HfCo2 (space group Fd-3m), at a pressure of 6 GPa / LDA / lattice constant a: 6.644 Å / mass density: 13.43 g/cm³ / mean NN distance: 2.484 Å / minimum distance from Hf to its nearest neighbors: 2.754 Å / maximum first-shell bond length around hafnium: 2.877 Å / relative volume variation: -2.379 % [experiment: HfCo2 (Fd-3m) at ambient pressure: a = 6.898 Å (diffraction)]
ordered Sn0.5Ge0.5S (space group Pmn2_1) / rev-vdW-DF2 / lattice constant a: 3.851 Å / unit-cell parameter b: 10.89 Å / cell length c: 4.324 Å / mass density: 4.677 g/cm³ / mean NN distance: 2.556 Å
Cs2Pb2Br3I3 (space group Pmmm) / PBEsol / lattice constant a: 5.846 Å / unit-cell parameter b: 6.080 Å / cell length c: 12.57 Å / mass density: 4.834 g/cm³ / mean NN distance: 3.242 Å / minimum distance from Cs to its nearest neighbors: 4.196 Å
CuBi (space group P6_3/mmc), under uniaxial strain of +2.4% in the [1-100] direction / PBEsol / lattice constant a: 4.409 Å / cell length c: 5.067 Å / mass density: 10.80 g/cm³ / mean NN distance: 2.676 Å / minimum distance from Cu to its nearest neighbors: 2.533 Å / maximum first-shell bond length around copper: 2.835 Å
BaSrRu2O6 (space group Amm2), +0.75% (100) biaxial strain / PBE / lattice constant a: 7.508 Å / unit-cell parameter b: 3.306 Å / cell length c: 10.58 Å / mass density: 6.613 g/cm³ / mean NN distance: 2.136 Å / minimum distance from O to its nearest neighbors: 1.948 Å
Ho3Ni4Bi8 (space group Pbam) / PBE / lattice constant a: 10.88 Å / unit-cell parameter b: 16.60 Å / cell length c: 4.026 Å
B2 AuZn (space group Pm-3m) / PBE / lattice constant a: 3.181 Å / mass density: 13.53 g/cm³ / mean NN distance: 2.755 Å [experiment: a = 3.152 Å (CsCl type (B2))]
GaAl2PAs2 (space group I-4m2), +2% biaxial strain in the (001) plane / PBE / lattice constant a: 4.088 Å / cell length c: 16.61 Å / mass density: 3.645 g/cm³ / mean NN distance: 2.457 Å / minimum distance from Ga to its nearest neighbors: 2.495 Å / maximum first-shell bond length around gallium: 2.495 Å